With N12, we obtain for La2AsSe [P4/mmm] a Debye temperature from elastic wave velocities of 268.4 K. Calculations on GeSi8C [R3m] with GFN1-xTB (tight binding) yield an average volume per atom of 20 Å^3/atom. Calculations on Ba2NiPt2 [P-3m1] with GGA-PBEsol yield a formation energy from the elements of -0.4 eV per atom. Calculations on Zn6SeSTe4 [I222] with HSE yield a cell parameter a of 4.256 angstrom, a unit-cell parameter b of 7.111 angstrom, a cell parameter along the c axis of 18.88 angstrom, a density ρ of 5.891 g/cm³, a mean distance to the closest neighbouring atom of 2.564 angstrom and a shortest S–neighbor distance in the first coordination shell of 2.454 angstrom. Calculations on AuAsTe4 [C2/m] with WC yield an average volume per atom of 27 Å^3/atom. With GGA-PBEsol, we obtain for full-Heusler TiRu2Si a polycrystalline Poisson's ratio ν (Hill average) of 0.275, a polycrystalline longitudinal elastic wave velocity v_l of 7.202 km/s, a transverse elastic wave velocity in the polycrystal of 4.013 km/s and a Debye temperature from elastic wave velocities of 564.6 K. With HSE, we obtain for CsRbSrSe2O8 [R3m] an average volume per atom of 18 Å^3/atom. Calculations on Ti2Fe3P2 [R3m] (on the lattice of Ti2Ru3P2) with r2SCAN0+SOC yield a calculated VBM–CBM gap of 2.3 eV. With HSE03, we obtain for V2Co [I4/mcm] (using the Ta2Co cell parameters) (remark: without LO-TO splitting) a highest optical phonon frequency at Γ of 252 cm-1. With r²SCAN, we obtain for V2CSi [Pmn21] (using the Mo2CSi cell parameters) an intrinsic resistivity at 300 K of 53 μΩ-cm. Calculations on RbScS2 [P-3m1] with GGA-PBEsol yield a lowest zone-center optical phonon frequency (negative if imaginary) of 72.89 cm-1, a Tr(κ_L)/3 at 300 K of 4.483 W m-1 K-1, a phonon thermal conductivity κ_ph in the plane normal to c at 300 K of 5.165 W m-1 K-1, a κ_L,c(300 K) of 3.118 W m-1 K-1 and a directionally averaged lattice thermal conductivity at 300 K without isotope scattering of 4.508 W m-1 K-1. With PET-OMAD-S (machine-learned potential), we obtain for Ag2Al2STe3 [C2] a B_0 of 49 GPa. In the lab, PdGa5 (I4/mcm) shows a band gap of 0 eV (a metal, no gap). Calculations on PdGa5 [P-62m] with HSE03 yield a calculated VBM–CBM gap of 0.0 eV. Calculations on La4N2Se3 [C2/c] with GGA-PBEsol yield a formation energy from the elements of -1.9 eV per atom. Calculations on IrGeTe4 [P-1] with GGA-PBEsol yield a near-Fermi-level density of states (DOS, window half-width ≈ 0.4 eV) of 0.439 states/eV per atom and a highest Gamma-point phonon wavenumber of the calculated cell of 186.2 cm-1. With TM, we obtain for Cd3TiRh4 [P4/mmm] a formation energy from the elements of -0.3 eV per atom. Calculations on LaLuSe3 [Pnma] with HSE yield a density ρ of 6.629 g/cm³, a mean distance to the closest neighbouring atom of 2.812 angstrom, a cell parameter a of 7.676 angstrom, a unit-cell parameter b of 10.32 angstrom, a cell parameter along the c axis of 6.968 angstrom and an average distance from the Se site to its first coordination shell of 2.875 angstrom. Measurements on HgO (Imm2) find a volume of 16.13 Å³/atom (diffraction). Calculations on HgO [Pm-3n] with LDA yield an average volume per atom of 21 Å^3/atom. Calculations on Sr2ZnGa3 [Cm] with GGA-PBEsol yield an average distance from the Ga site to its first coordination shell of 2.912 angstrom. Calculations on CrSn4 [Im-3m] (using the CrAl4 cell parameters) with r²SCAN yield a net spin moment of 0.4 Bohr magnetons per atom. Calculations on WTaC2 [Pmm2] with HSE yield a calculated VBM–CBM gap of 0.0 eV. Calculations on Ta2RhNiCu2Al2 [P-4m2] with PET-OMat-S (machine-learned potential) yield a formation energy from the elements of -0.4 eV per atom. With r²SCAN, we obtain for Ba3MgO [Pm-3m] (+2% biaxial strain parallel to (001)) a density ρ of 4.231 g/cm³, a mean distance to the closest neighbouring atom of 3.021 angstrom, a shortest Ba–neighbor distance in the first coordination shell of 2.726 angstrom, a longest Ba bond length in the first coordination shell of 2.853 angstrom and an out-of-plane strain ε_⊥ for the (001) orientation of -2.522 %. With HISS, we obtain for Bi2Se2Te [I4/mmm] a near-Fermi-level density of states (DOS, window half-width ≈ 0.2 eV) of 0.236 states/eV per atom.